Simulation summary

Compound  Case  Method  Remark  Maximum zone-center phonon frequency (no LO-TO splitting) [cm⁻¹]  experiment
zinc-blende ZnTe  -0.5% isotropic strain within the (001) plane  DFT (PBE)  without LO-TO splitting  174  unstrained ZnTe (zinc blende, F-43m): highest zone-centre phonon = 177 cm⁻¹ (single crystal, 300 K, off-resonance Raman)